According to r2SCAN+rVV10 shifted to the HSE06 gap, TcCl₂F₂ (Immm, No. 71) has a long-wavelength refractive index of 2.13, an ε_inf of 4.54, a refractive index n (λ = 589 nm) of 2.23, a static electronic birefringence of 0.467, a Δn(589 nm) of 0.577 and an absorption threshold for vertical transitions at α = 1 μm⁻¹ of 2.76 eV. At the r2SCAN+rVV10 shifted to the HSE06 gap level, C₇H₁₇Br₂MnNO₄ (P2₁, No. 4) shows a long-wavelength refractive index of 1.62, an ε_inf of 2.64, a refractive index n (λ = 589 nm) of 1.64, a static electronic birefringence of 0.027, a Δn(589 nm) of 0.029 and an Abbe's number of 53. According to r2SCAN shifted to the HSE06 gap, Cs₂KPu₃O₁₂ (R3̄m, No. 166) has a long-wavelength refractive index of 2.14, an ε_inf of 4.60, a refractive index n (λ = 589 nm) of 2.32, a static electronic birefringence of 0.185, a Δn(589 nm) of 0.356 and an absorption threshold for vertical transitions at α = 1 μm⁻¹ of 2.90 eV. At the r2SCAN shifted to the HSE06 gap level, CsGdP₄O₁₂ (P2₁/c, No. 14) shows a long-wavelength refractive index of 1.60, an ε_inf of 2.56, a refractive index n (λ = 589 nm) of 1.61, a static electronic birefringence of 0.007, a Δn(589 nm) of 0.008 and an Abbe's number of 92. At the r2SCAN+U shifted to the HSE06 gap level, NaLaCoWO6 (P21) shows a long-wavelength refractive index of 2.15, an ε_inf of 4.61, a refractive index n (λ = 589 nm) of 2.22, a static electronic birefringence of 0.054, a Δn(589 nm) of 0.063 and an Abbe's number of 22. At the r2SCAN+rVV10 shifted to the HSE06 gap level, K₄Ce₃ScS₈ (R3̄m, No. 166) shows a long-wavelength refractive index of 2.04, an ε_inf of 4.15, a refractive index n (λ = 589 nm) of 2.10, a static electronic birefringence of 0.113, a Δn(589 nm) of 0.138 and an absorption threshold for vertical transitions at α = 1 μm⁻¹ of 2.86 eV. According to r2SCAN shifted to the HSE06 gap, Ba₄TiIr₂O₁₀ (Cmc2₁, No. 36) has a long-wavelength refractive index of 2.31, an ε_inf of 5.36, a refractive index n (λ = 589 nm) of 2.22, a static electronic birefringence of 0.207, a Δn(589 nm) of 0.311 and an absorption threshold for vertical transitions at α = 1 μm⁻¹ of 1.76 eV. According to r2SCAN+U shifted to the HSE06 gap, NaCu₂UCl₈ (P1̄, No. 2) has a long-wavelength refractive index of 2.00, an ε_inf of 4.00, a refractive index n (λ = 589 nm) of 1.84, a static electronic birefringence of 0.449, a Δn(589 nm) of 0.368 and an absorption threshold for vertical transitions at α = 1 μm⁻¹ of 1.02 eV. At the r2SCAN shifted to the HSE06 gap level, Ba₄Cu₂Sc₂O₉ (Fmmm, No. 69) shows a long-wavelength refractive index of 2.21, an ε_inf of 4.90, a refractive index n (λ = 589 nm) of 2.52, a static electronic birefringence of 0.560, a Δn(589 nm) of 1.078 and an absorption threshold for vertical transitions at α = 1 μm⁻¹ of 2.44 eV. According to r2SCAN shifted to the HSE06 gap, lanthanum tantalate (LaTaO₄) (I4₁/a, No. 88) has a long-wavelength refractive index of 2.00, an ε_inf of 3.98, a refractive index n (λ = 589 nm) of 2.03, a static electronic birefringence of 0.040, a Δn(589 nm) of 0.043 and an Abbe's number of 45. In the lab, LaTaO4 (monoclinic P21/c) shows an electronic permittivity of 4.63 (ceramic, 300 K, infrared reflectivity fit). According to r2SCAN+rVV10 shifted to the HSE06 gap, SrSnS₃ (R3̄, No. 148) has a long-wavelength refractive index of 2.41, an ε_inf of 5.78, a refractive index n (λ = 589 nm) of 2.58, a static electronic birefringence of 0.075, a Δn(589 nm) of 0.112 and an Abbe's number of 8.9. At the r2SCAN shifted to the HSE06 gap level, Rb₃Cm(PO₄)₂ (P3̄m1, No. 164) shows a long-wavelength refractive index of 1.61, an ε_inf of 2.60, a refractive index n (λ = 589 nm) of 1.63, a static electronic birefringence of 0.005, a Δn(589 nm) of 0.006 and an Abbe's number of 72. According to r2SCAN+rVV10 shifted to the HSE06 gap, C3H6NO5PZn (P21/c) has a long-wavelength refractive index of 1.61, an ε_inf of 2.58, a refractive index n (λ = 589 nm) of 1.62, a static electronic birefringence of 0.048, a Δn(589 nm) of 0.051 and an Abbe's number of 63. According to r2SCAN shifted to the HSE06 gap+SOC, Na₂PbSnF₆ (R3, No. 146) has a long-wavelength refractive index of 1.68, an ε_inf of 2.82, a refractive index n (λ = 589 nm) of 1.71, a static electronic birefringence of 0.005, a Δn(589 nm) of 0.008 and an Abbe's number of 26. At the r2SCAN shifted to the HSE06 gap+SOC level, Li₂AtBr (P3m1, No. 156) shows a long-wavelength refractive index of 1.84, an ε_inf of 3.38, a refractive index n (λ = 589 nm) of 1.89, a static electronic birefringence of 0.006, a Δn(589 nm) of 0.005 and an Abbe's number of 21. At the r2SCAN shifted to the HSE06 gap level, Ba₂CaCu₃F₁₄ (C2/c, No. 15) shows a long-wavelength refractive index of 1.86, an ε_inf of 3.46, a refractive index n (λ = 589 nm) of 3.39, a static electronic birefringence of 0.357, a Δn(589 nm) of 2.605 and an absorption threshold for vertical transitions at α = 1 μm⁻¹ of 2.05 eV. According to r2SCAN+rVV10 shifted to the HSE06 gap, Tl₂Ag₂GeTe₄ (Fmm2, No. 42) has a long-wavelength refractive index of 3.56, an ε_inf of 12.7, a refractive index n (λ = 589 nm) of 3.91, a static electronic birefringence of 0.260, a Δn(589 nm) of 0.766 and an absorption threshold for vertical transitions at α = 1 μm⁻¹ of 1.18 eV. At the r2SCAN+U shifted to the HSE06 gap level, U2(C2O4)F6·2H2O (C2/c) shows a long-wavelength refractive index of 1.65, an ε_inf of 2.72, a refractive index n (λ = 589 nm) of 1.67, a static electronic birefringence of 0.162, a Δn(589 nm) of 0.174 and an Abbe's number of 43. At the r2SCAN shifted to the HSE06 gap level, PrMo₂SbO₉ (C2/c, No. 15) shows a long-wavelength refractive index of 2.00, an ε_inf of 4.00, a refractive index n (λ = 589 nm) of 2.06, a static electronic birefringence of 0.028, a Δn(589 nm) of 0.032 and an Abbe's number of 24. According to r2SCAN+rVV10 shifted to the HSE06 gap, CsIn2Cl3 (Pmc21) has a long-wavelength refractive index of 2.16, an ε_inf of 4.66, a refractive index n (λ = 589 nm) of 2.36, a static electronic birefringence of 0.179, a Δn(589 nm) of 0.297 and an absorption threshold for vertical transitions at α = 1 μm⁻¹ of 2.91 eV. At the r2SCAN shifted to the HSE06 gap level, Rb2U3O8(TeO3)2 (P-1) shows a long-wavelength refractive index of 1.87, an ε_inf of 3.49, a refractive index n (λ = 589 nm) of 1.91, a static electronic birefringence of 0.103, a Δn(589 nm) of 0.112 and an Abbe's number of 27. According to r2SCAN+rVV10 shifted to the HSE06 gap, K₂BaPaTe₄ (P2/m, No. 10) has a long-wavelength refractive index of 2.26, an ε_inf of 5.12, a refractive index n (λ = 589 nm) of 2.42, a static electronic birefringence of 0.143, a Δn(589 nm) of 0.191 and an absorption threshold for vertical transitions at α = 1 μm⁻¹ of 3.08 eV. According to r2SCAN+rVV10 shifted to the HSE06 gap, Tl₆MgBr₈ (Fm3̄m, No. 225) has a long-wavelength refractive index of 2.06, an ε_inf of 4.24, a refractive index n (λ = 589 nm) of 2.16, an Abbe's number of 14, an absorption threshold for vertical transitions at α = 1 μm⁻¹ of 3.12 eV and a theoretical offset of the absorption onset above the band gap of 0.11 eV. At the r2SCAN+U shifted to the HSE06 gap level, Li₇Fe₅O₁₂ (C2, No. 5) shows a long-wavelength refractive index of 2.54, an ε_inf of 6.43, a refractive index n (λ = 589 nm) of 2.91, a static electronic birefringence of 0.308, a Δn(589 nm) of 0.533 and an absorption threshold for vertical transitions at α = 1 μm⁻¹ of 1.69 eV.